Calculated properties

WMoS₃Se, sheet, in-plane uniaxial ε = +1%, ⊥ shortest lattice translation / Stillinger-Weber (force field) (remark: without LO-TO splitting) / highest optical phonon frequency at Γ: 490 cm⁻¹
FeH₃ (space group Pm3̄m, #221) / WC / second-order elastic constant C12: 107.2 GPa / second-order elastic constant C44: 119.6 GPa / largest atomic spin magnetic moment: 0.589 Bohr magnetons / ν_H: 0.243 / longitudinal sound speed in the polycrystalline material: 8.650 km s⁻¹ / transverse wave speed c_T in a polycrystalline solid: 5.042 km s⁻¹
SrB₂S₄ (space group R3̄, #148) / r2SCAN / calculated minimum direct energy gap: 3.345 eV
ZrTiMoO6 (space group Cm) / HSE06 / magnetic moment: 0.22 μB/atom
ScTi2Cr3 (space group P4/mmm), +3.6% biaxial strain in the (001) plane / PBEsol (remark: doubtful) / D(E) averaged from about 0.4 eV below to about 0.4 eV above E_F: 1.259 states/eV per atom / largest atomic spin magnetic moment: 2.615 Bohr magnetons / total energy per atom referenced to zero strain: 24.30 meV/atom / half-trace of the in-plane stress tensor (compression negative): 7.334 GPa
Cr₂TiW₂N₅ (space group P3m1, #156), P3m1 chemical order, 5% hetero-pairs / BEEF-vdW (remark: doubtful: it includes the strain energy of another functional's geometry) / E_rel (reference: P3m1 ordering, 10% unlike pairs): -18.17 meV/atom
B₂PAs (space group I4̄2d, #122), [001] axis strained uniaxially by +1.6% / TASK / average electron effective mass: 0.28 m_e
Sr5N2Se2 (space group C2/m), -1.5% biaxial strain in the (001) plane / PBEsol / average electron effective mass: 0.24 m_e
Cd₂Zn₂SSe₃ (space group R3m, #160) / Stillinger-Weber (force field) (remark: without LO-TO splitting) / highest optical phonon frequency at Γ: 417 cm⁻¹
thiourea phase V (CH₄N₂S), external pressure of 3 GPa / r2SCAN+D3(BJ) / atomic volume: 9.0 Å³ per atom [observed: CH4N2S (Pnma) at ambient pressure: volume 11.27 Å³/atom (diffraction)]
MgPtF₆ (space group P3̄1c, #163) / r2SCAN / heat of formation: -2.42 eV/atom
FrKCuAuTe₂ (space group P3m1, #156) / HSE06 / calculated minimum direct energy gap: 0.298 eV
ZrPd₅In (space group P4/mmm, #123) / PBEsol / second-order elastic constant C33: 189.8 GPa / second-order elastic constant C44: 80.75 GPa / ν_H: 0.325 / longitudinal sound speed in the polycrystalline material: 4.758 km s⁻¹ / transverse wave speed c_T in a polycrystalline solid: 2.424 km s⁻¹ / elastic-constant Debye temperature T_D: 314.5 K
Sn₃Si₅C₆Ge₂ (space group P3m1, #156), ε_biax = -0.8% in the (0001) plane / r2SCAN+rVV10 / atomic volume: 14.7 Å³ per atom
Am₄AsP₃ (space group Pm3̄m, #221) / HSE12s / calculated band gap: 0.00 eV
Al₄N₂PAs (space group Cm, #8) / r2SCAN / heat of formation: -0.75 eV/atom
TiV₂N (space group P4/nmm, #129) / r2SCAN / heat of formation: -1.00 eV/atom
Ga₄Se₃S (space group Cm, #8), shear strain of +1.5% between the [010] and [100] directions / rev-vdW-DF2 / directionally averaged hole effective mass (harmonic mean): 0.246 m_e / total energy per atom referenced to zero strain: 0.192 meV/atom / shear stress τ: 0.171 GPa
LaSH (space group P-6m2) / LDA (VWN) / directionally averaged hole effective mass (harmonic mean): 0.408 m_e
Ba₃Zn₂Ge₂ (space group Immm, #71) / PET-MAD-S 1.6 (machine-learned potential) / modulus of rigidity (Hill average): 19.51 GPa / modulus of elasticity (Hill average): 49.17 GPa / ν_H: 0.260 / longitudinal sound speed in the polycrystalline material: 3.374 km s⁻¹ / transverse wave speed c_T in a polycrystalline solid: 1.921 km s⁻¹ / elastic-constant Debye temperature T_D: 202.7 K
La3CuSnS7 (space group P63) / sX-LDA / calculated band gap: 2.67 eV
La2CoSn (space group Pnma) / MACE-MPA-0 (machine-learned potential) / lowest optical-branch frequency at the BZ center (negative for an imaginary mode): 36.28 cm⁻¹
FeCoNi₂ (space group I4/mmm, #139) / EAM (force field) (remark: without LO-TO splitting) / highest optical phonon frequency at Γ: 312 cm⁻¹
AuNbN₂ (space group R3̄m, #166) / PET-OMAD-S (machine-learned potential) / modulus of rigidity (Hill average): 55.96 GPa / modulus of elasticity (Hill average): 153.9 GPa / second-order elastic constant C11: 293.4 GPa / second-order elastic constant C12: 110.0 GPa / second-order elastic constant C13: 154.4 GPa / second-order elastic constant C33: 499.0 GPa